| formula | space group | method | volume [Å³ per atom] | lab value |
|---|---|---|---|---|
| rhombohedral ordered Ba0.5Sr0.5O | #166 | HSE06 | 19.1 | - |
| monoclinic Th8MgC5 | #12 | r2SCAN | 23.3 | - |
| tetragonal Ba2Bi | #139 | optB88-vdW | 44.4 | - |
| orthorhombic V2O5 | #62 | r2SCAN+rVV10 | 12.4 | V2O5 (Pmmn): volume = 12.65 Å³/atom (diffraction) |